Computed values

Calculations on Sn2SbTeSe3 (C2) with r²SCAN yield a theoretical density of 5.717 g/cm3, a mean nearest-neighbor separation of 2.814 Å, a lattice constant a of 14.09 Å, a lattice constant b of 8.327 Å, a lattice constant c of 9.935 Å and a β angle of the conventional unit cell of 133.8 °.
With r2SCAN+SOC, we obtain for the (100) surface plane of tetragonal SnRh2Y (I4/mmm) (t_film = 8.9 Å) an electron work function of 3.6 eV.
Calculations on the (11-20) surface plane of hexagonal InZr4C2S (P-6m2) (t_film = 8.4 Å) with r²SCAN yield a specific surface energy of 2.2 J/m^2.
With MACE-MPA-0+D3(BJ) (machine-learned potential), we obtain for a neutral missing niobium atom in tetragonal Nb2Ti2BaO6 (P4/mmm) (33-atom simulation cell, with respect to the elemental phases) a ΔEf of 1.9 eV.
With r2SCAN+rVV10, we obtain for rhombohedral ordered MoSe1.5Te0.5 (R3m) a calculated largest eigenvalue gap in the neighborhood of the Fermi level of 0.704 eV and a calculated energy gap between occupied and unoccupied states of 0.704 eV. Measurements on MoSe1.5Te0.5 (alloy, P63/mmc) find an optical gap of 1.42 eV (1 layer, photoluminescence peak).
With r2SCAN+D4, we obtain for a beryllium substitutional on antimony in tetradymite-type Sb2SeTe2 (1 out of 14) a calculated largest eigenvalue gap in the neighborhood of the Fermi level of 0.617 eV and a calculated energy gap between occupied and unoccupied states of 0.000 eV. Measurements on undoped Sb2SeTe2 (R-3m) find a band gap of 0.34 eV (296 K, optical transmission).
With GGA-PBEsol, we obtain for monoclinic Sc4Te4Se (C2/m) an electronic density of states near the Fermi level (within about 0.2 eV) of 0.426 states/eV per atom, an arithmetic mean of the Voigt and Reuss shear moduli of 36.94 GPa, a Hill-averaged Young's modulus of 90.19 GPa, a VRH Poisson's ratio of 0.221, a vL (polycrystal) of 4.267 km s⁻¹ and a polycrystalline shear wave velocity of 2.555 km s⁻¹.
With HSE, we obtain for the (100) surface plane of orthorhombic Ga2Nb3Ti (Cmmm) (t_film = 10.7 Å) (remark: doubtful: it includes the strain energy of another functional's geometry) a specific surface energy of 2.2 J/m^2.
Calculations on Nb2Pt2S6TeSe (Cm) with BEEF-vdW yield an electronic density of states near the Fermi level (within about 0.4 eV) of 0.428 states/eV per atom and an energy relative to the composition-weighted average of NbPtS3Se and NbPtS3Te in their Pm forms of -3.908 meV per atom.
With DD-RSH-CAM, we obtain for Ge substituting for P (next to 4 In) in InGaPAs (P-4m2) (1 in 8) a calculated largest eigenvalue gap in the neighborhood of the Fermi level of 0.563 eV, a calculated energy gap between occupied and unoccupied states of 0.000 eV and a largest local spin magnetic moment μ_spin of 0.220 Bohr magnetons.
With HSE, we obtain for a cadmium substitutional on aluminum in cubic AlPt3 (Pm-3m) (1 out of 8) an electronic density of states near the Fermi level (within about 0.4 eV) of 0.519 states/eV per atom.
Calculations on VAlO3 (P21/m) with GGA-PBEsol (remark: not the ground state) yield a frequency of the lowest Γ-point optical mode (negative values denote imaginary frequencies) of 170.9 1/cm.
With HSE, we obtain for orthorhombic Cu3PSe4 (copper selenophosphate) (Pmn21) a calculated largest eigenvalue gap in the neighborhood of the Fermi level of 1.071 eV and a calculated energy gap between occupied and unoccupied states of 1.071 eV. Experimentally, it has a band gap of 1.35 eV (optical band gap).
Calculations on a neutral Ir vacancy in Ir2ZnGa (Fm-3m) (32-atom cell) with HSE yield an electronic density of states near the Fermi level (within about 0.4 eV) of 0.247 states/eV per atom.
With GGA-PBEsol, we obtain for tetragonal Ag4PdCa5 (P4/mmm) a compression modulus of 46 GPa.
Calculations on a 2D form of monoclinic USb2O6 (C2/m) (2 layers thick) with r2SCAN+D3(BJ) yield a mean nearest-neighbor separation of 1.924 Å, a thickness between the outermost atoms of 8.163 Å and a mean spacing of neighbouring layers of 4.909 Å.
With SevenNet-l3i5 (machine-learned potential), we obtain for rhombohedral IrKS2 (R3m) a volume of 21 A^3/atom.
With r²SCAN, we obtain for a 2D form of ZrF4 (zirconium fluoride) a conduction band minimum below the vacuum level of 4.0 eV.
With MGGAC, we obtain for the (001) surface plane of orthorhombic PtV2 (Fmmm) (t_film = 5.9 Å) an electronic density of states near the Fermi level (within about 0.2 eV) of 1.254 states/eV per atom.
Calculations on a 2D form of rhombohedral HfTeHI (R3m) (2 layers thick) with DFT-LDA yield an electron effective mass m* of 0.99 m₀.
With HSE, we obtain for the (110) surface plane of tetragonal BiMnO4 (I41/amd) (t_film = 5.1 Å) a calculated band gap of 1.6 eV.
With r2SCAN+rVV10+SOC, we obtain for a neutral missing selenium atom (next to 3 Hf) in trigonal TaHfS2Se2 (P3m1) (24-atom simulation cell, with respect to the elemental phases) (remark: doubtful: it includes the strain energy of another functional's geometry) a ΔEf of 3.8 eV.
Calculations on monoclinic Mo2Zr2SiGe (P21/m) with MACE-MPA-0 (machine-learned potential) yield a compression modulus of 183 GPa.
With r²SCAN, we obtain for a germanium substitutional on aluminum in hexagonal AlV4MgC2 (P-6m2) (1 out of 4) a lattice constant a of 2.929 Å, a lattice constant c of 13.46 Å, an average distance from the dopant site to its 12 nearest neighbors of 2.814 Å and a change in cell volume per atom of -0.060 %.
With r²SCAN, we obtain for an antimony substitutional on magnesium (site 1 of 2) in orthorhombic ordered Mg0.75Cd0.25O (Pmn21) (1 out of 12) a lattice constant a of 6.703 Å, a lattice constant b of 5.968 Å, a lattice constant c of 5.295 Å, an average distance from the dopant site to its 4 nearest neighbors of 2.177 Å and a change in cell volume per atom of 3.407 %.
Calculations on the (11-20) surface of Ag4Al3 (R3m) (7.3 Å film) with DFT-LDA (remark: doubtful: it includes the strain energy of another functional's geometry) yield a specific surface energy of 1.3 J/m^2.
Calculations on a neutral interstitial carbon atom in tetragonal Rh2FeS4 (I41/amd) (28-atom simulation cell, with respect to the elemental phases) with mBEEF (remark: doubtful: it includes the strain energy of another functional's geometry) yield a ΔEf of 1.8 eV.
With HSE, we obtain for O substituting for N in Co3N (P6322) (1 in 6) (remark: doubtful: the cell isn't fully relaxed) a ΔE_sub of -2.6 eV.
Calculations on RbIO3 (Pmn21) with GGA-PBEsol yield a volume of 18 A^3/atom. Experimentally, RbIO3 (Pm-3m) has a volume of 18.47 Å³/atom (diffraction).
Calculations on a nitrogen substitutional on arsenic (4-fold site) in rhombohedral AlB4P3As2 (R3m) (1 out of 14) with HSE yield a lattice constant a of 3.359 Å, a lattice constant c of 42.08 Å, an average distance from the dopant site to its 4 nearest neighbors of 1.709 Å and a change in cell volume per atom of -2.055 %.
Calculations on the (100) surface plane of tetragonal VAg2KO4 (I-42m) (t_film = 8.7 Å) with HSE yield an ionisation energy of 6.2 eV.
With GGA-PBEsol, we obtain for tetragonal Nb3TaPb2Ba2O12 (I4mm) an E_form of -2.6 eV atom⁻¹.